{"compound": "Hf4PtPd", "space_group": "P4/mmm, #123", "system": "biaxial ε∥ = +1.5%, (001) plane", "method": "PBEsol", "volume per atom [Å^3/atom]": 19}
{"compound": "Y2Fe2CGe2", "space_group": "C2/m, #12", "method": "PBEsol", "volume per atom [Å^3/atom]": 16}
{"compound": "Cs2Rb2NiPdSe4", "space_group": "Pmm2, #25", "method": "PET-OMat-S (machine-learned potential)", "volume per atom [Å^3/atom]": 31}
{"compound": "TiPt2Se3Te3", "space_group": "P31m, #157", "system": "biaxial ε∥ = +1.2%, (0001) plane", "method": "rev-vdW-DF2", "volume per atom [Å^3/atom]": 24}
{"compound": "RuCo4", "space_group": "I4/m", "method": "PBEsol", "volume per atom [Å^3/atom]": 11}
{"compound": "AgGa", "space_group": "Pm-3m, #221", "method": "GAM", "volume per atom [Å^3/atom]": 18, "measured": "volume = 15.94 Å³/atom (diffraction)"}
{"compound": "RuCu5Al4", "space_group": "P3m1", "method": "HSE06", "volume per atom [Å^3/atom]": 14}
{"compound": "Co3Ni4", "space_group": "R3, #146", "method": "MEAM (force field)", "volume per atom [Å^3/atom]": 11}
{"compound": "Y3ZnGa2", "space_group": "I4/mmm, #139", "system": "I4/mmm ordered phase, 67% dissimilar pairs", "method": "PBEsol", "volume per atom [Å^3/atom]": 22}
{"compound": "Zn2Ge3", "space_group": "C2/m", "method": "HSE12s", "volume per atom [Å^3/atom]": 18}
{"compound": "InBiO4", "space_group": "Cmcm, #63", "method": "HSE06", "volume per atom [Å^3/atom]": 15}
{"compound": "Al5Zn", "space_group": "Pmma", "method": "r2SCAN", "volume per atom [Å^3/atom]": 16}
{"compound": "BaRuN3", "space_group": "Cmcm, #63", "method": "PET-OMAD-S (machine-learned potential)", "volume per atom [Å^3/atom]": 16}
{"compound": "PtAg3Cu4", "space_group": "Pmm2, #25", "system": "biaxial ε∥ = +1.5%, (010) plane", "method": "EAM (force field)", "volume per atom [Å^3/atom]": 14}
{"compound": "LaZnSi2", "space_group": "P21/m, #11", "system": "+0.75% [100] uniaxial strain", "method": "PET-OMat-S (machine-learned potential)", "volume per atom [Å^3/atom]": 20}
{"compound": "niobium carbide (NbC)", "space_group": "P-6m2, #187", "method": "MACE-MPA-0 (machine-learned potential)", "volume per atom [Å^3/atom]": 12, "measured": "NbC (Fm-3m): volume = 11.16 Å³/atom (diffraction)"}